First-principles data

* tetragonal MgPbO2 [P4mm], 2D sheet, 2 ML: r²SCAN+rVV10 computed VBM–CBM gap 2.58 eV
* monoclinic BaLaBiCl8 [C2]: TPSS computed VBM–CBM gap 3.37 eV
* orthorhombic ordered Zr0.5Ti0.5Ge(010) slab [Amm2], film 3.9 angstroms in thickness: DFT-LDA computed VBM–CBM gap 0.00 eV
* vacancy-ordered double perovskite Cs2TeCl6 [Fm-3m], (111) surface, 6.0 Å film: HSE06@PBE computed VBM–CBM gap 3.58 eV [observed: bulk Cs2TeCl6 (Fm-3m): optical gap 3.15 eV (powder, 300 K, UV-vis absorption)]
* YScN2 [P4/mmm], (110) surface, 7.0 Å film: HSE computed VBM–CBM gap 1.10 eV
* ZrO2 [P42/nmc]: GGA-PBE computed VBM–CBM gap 4.03 eV [observed: band gap 5.8 eV (tetragonal)]
* TiSnSe4, 2D sheet: GGA-PBEsol computed VBM–CBM gap 0.00 eV
* Fe2Co, (001) slab, around 12 Å thick, {110} surface in the parent cubic setting, substitutional Ru on the outermost Fe sites: PW91 computed VBM–CBM gap 0.00 eV
* TaNb3O10 [Cm]: PBE0+D3(BJ)-ATM computed VBM–CBM gap 3.74 eV
* monoclinic In2Al2N3P(010) slab [Cm], film 7.0 angstroms in thickness: GGA-PBEsol computed VBM–CBM gap 1.07 eV
* trigonal Ge3SSeTe(11-20) slab [P3m1], film 9.9 angstroms in thickness: AM05 computed VBM–CBM gap 0.62 eV
* beta-BeO: HSEsol computed VBM–CBM gap 8.96 eV [observed: BeO (wurtzite, P63mc): band gap 10.5 eV (approximate value)]
* beta-cristobalite SiO2 [I-42d]: GLLB-SC computed VBM–CBM gap 10.23 eV [observed: SiO2 (amorphous): band gap 8.9 eV (approximate)]
* monoclinic ordered Ge0.25Si0.75 [C2]: DFT-LDA computed VBM–CBM gap 0.00 eV
* orthorhombic NbTi [Cmmm]: DFT-LDA computed VBM–CBM gap 0.00 eV
* orthorhombic Mn2FeCo3P3 [Amm2]: GGA-PBEsol computed VBM–CBM gap 0.00 eV
* monoclinic LiCuO2 [C2/m]: PBE0 computed VBM–CBM gap 2.93 eV
* trigonal AuPdSn2(11-20) slab [P-3m1], film 4.2 angstroms in thickness: GGA-PBEsol computed VBM–CBM gap 0.00 eV
* rock-salt PbTe: r²SCAN computed VBM–CBM gap 1.13 eV [observed: band gap 0.31 eV (rock salt, 300 K)]
* monoclinic ordered Sn0.25Ge0.75F2 [C2]: GGA-PBE computed VBM–CBM gap 3.82 eV
* trigonal ordered InP0.5Sb0.5(11-20) slab [P3m1], film 6.7 angstroms in thickness: GGA-PBE computed VBM–CBM gap 0.74 eV
* WC-type TaN(11-20) slab, film 4.4 angstroms in thickness: optB86b-vdW computed VBM–CBM gap 0.00 eV [observed: bulk TaN (ε, hexagonal, P-62m): band gap 0 eV (a metal, no gap)]
* hexagonal ordered W0.5Mo0.5Te2 [P-6m2]: HSE computed VBM–CBM gap 1.12 eV
* tetragonal CuAgBr2 [P-4m2]: PBE0 computed VBM–CBM gap 2.03 eV
* rhombohedral CuAlAsI [R3m], 2D sheet, 2 ML: PBE+D3(BJ) computed VBM–CBM gap 0.00 eV
* monoclinic ordered Hf0.5Zr0.5S2 [C2/m]: HSE06@PBE computed VBM–CBM gap 1.65 eV
* hexagonal WAs [P6_3mc]: DFT-LDA computed VBM–CBM gap 0.00 eV
* orthorhombic VNbO4 [Imm2]: r²SCAN+rVV10 computed VBM–CBM gap 0.39 eV
* rhombohedral CdSiSeTe2 [R3m], 2D sheet, 1-layer-thick film: rev-vdW-DF2 computed VBM–CBM gap 0.00 eV
* monoclinic IrRu [C2/m]: GGA-PBE computed VBM–CBM gap 0.00 eV
* monoclinic Ge4SSeTe2(010) slab [Cm], film 10.0 angstroms in thickness: r²SCAN computed VBM–CBM gap 0.75 eV
* α-PbO2-type TiO2(001) slab, film 7.3 angstroms in thickness: DFT-LDA computed VBM–CBM gap 2.10 eV [observed: TiO2 (Pbcn): optical gap 3.18 eV (nanostructure, roughly, taken as an indirect gap, at an unstated temperature, by EELS and diffuse reflectance, on a nanocrystalline powder)]